When the (0 0 1) facet of orthorhombic Pt₆Cu₅Sb (Immm, no. 71) (17.8 Å thick layer) is calculated with HSE06 hybrid DFT (remark: doubtful: it includes the strain energy of another functional's geometry), the surface energy γ is 1.9 J/m2.

We ran MS-PBEl on a neutral interstitial hydrogen atom in tetragonal MgPd₁₄In (P4/mmm, no. 123) (supercell size: 32 atoms, reference: pure elements) (remark: doubtful: it includes the strain energy of another functional's geometry) and found that its formation enthalpy is 0.0 eV.

We ran PET-OMat-S (machine-learned potential) on hexagonal Sc₃Ru₂NiSn₃ (P-62m, no. 189) and found that its minimum optical phonon frequency ω_min at the Γ point (imaginary modes negative) is 90.54 1/cm.

We ran r2SCAN+rVV10 on an arsenic atom occupying a germanium lattice site (site 2 of 2) in orthorhombic SnGe₂Si₅ (Pmm2, no. 25) (substituted fraction x = 1/8) (remark: doubtful) and found that its energy of substitution is 0.5 eV.

When orthorhombic MoB (Pnma, no. 62) is calculated with GGA-PBEsol, the bulk modulus B_0 is 327 GPa. Experimentally, MoB (I41/amd) has a bulk modulus of 311 GPa (powder, angle-dispersive X-ray diffraction in a diamond anvil cell).

We ran GGA-PBEsol on monoclinic NaScAs₂O₇ (C2, no. 5) and found that its formation enthalpy is -2.0 eV per atom.

When the (1 0 0) facet of tetragonal LaRh₂SbAs (P4/nmm, no. 129) (6.6 Å thick layer) is calculated with r2SCAN meta-GGA, the work function φ is 3.9 eV.

We ran PET-OMAD-S+D3(BJ) (machine-learned potential) on monoclinic In₂Ga₂TeSe₂S (Pm, no. 6) and found that its polycrystalline shear modulus in the Voigt-Reuss-Hill approximation is 18.98 GPa, its VRH-averaged elastic modulus E is 47.92 GPa, its max. Γ phonon freq. (computed cell) is 298.5 1/cm, its excess enthalpy over a mechanical mixture of Pm In₄TeSe₂S and Pm Ga₄TeSe₂S is 16.17 meV/atom and its Poisson's ratio from the Hill-averaged bulk and shear moduli is 0.263.

When KGaTe2 (I-42d) is calculated with HSE06 hybrid DFT, the calculated bandgap is 2.1 eV.

When monoclinic NbSnTeS₂Se (Cm, no. 8) is calculated with DFT-LDA (remark: doubtful: it includes the strain energy of another functional's geometry), the excess enthalpy over a mechanical mixture of Pm NbSnS₃Se and Pm NbSnTe₃Se is 30.97 meV/atom.

When Mg substituting for Zn in Ti2TaZn6 (P6/mmm) (1 in 18) is calculated with GGA-PBEsol, the electronic density of states near the Fermi level (within about 0.4 eV) is 0.686 states/eV per atom.

We ran DFT-LDA on a bromine atom occupying a sulfur lattice site (site 2 of 3) in wurtzite-stannite MgCu₂SiS₄ (substituted fraction x = 1/16) (remark: doubtful) and found that its calculated widest gap in the density of states around E_F is 0.807 eV. When undoped MgCu2SiS4 (Pmn21) is measured, the band gap is 3.2 eV (powder, UV/Vis/NIR diffuse reflectance).